Crystal	Space group	Functional	Bulk modulus [GPa]	experiment
cubic ZnS	-	r2SCAN	79	bulk modulus = 77.6 GPa (zincblende)
ferroelectric LiNbO3	-	r2SCANh	120	bulk modulus = 115.4 GPa (single crystal, 298 K, constant E, Reuss value from measured single-crystal elastic constants)
cubic BaB6	No. 221	B3LYP	145	-
beta-AgI	-	r2SCAN+rVV10	32	bulk modulus = 24 GPa (β)
monoclinic InNbO4	-	PET-OMat, Reuss's bound at 300 K, on a structure that the potential relaxed and DFT didn't	154	bulk modulus = 179 GPa (powder, synchrotron X-ray diffraction under pressure)
MnAl2O4 spinel	-	BLYP	172	bulk modulus = 200 GPa (single crystal, Brillouin scattering)
zinc-blende CdTe	-	PBEsol	41	bulk modulus = 42 GPa (cubic ZnS type, mean cation polyhedral modulus, equals crystal's by symmetry)
cubic Laves phase ZrMo2	-	PET-OMAD, Reuss's bound at 300 K, on a structure that the potential relaxed and DFT didn't	177	bulk modulus = 200.4 GPa (C15 Laves, polycrystal, sample with 5% Mo, corrected for porosity, ultrasonic pulse-echo)
KTaO3	Pm-3m	vdW-DF3-opt2	201	bulk modulus = 230 GPa
monoclinic Cu2GeS3	Cc	r2SCAN+rVV10	86	-
ScAlO3 perovskite	No. 62	HSE06	229	bulk modulus = 232 GPa (orthorhombic perovskite, 298 K)
cubic GdPdBi	No. 216	PBEsol	86	-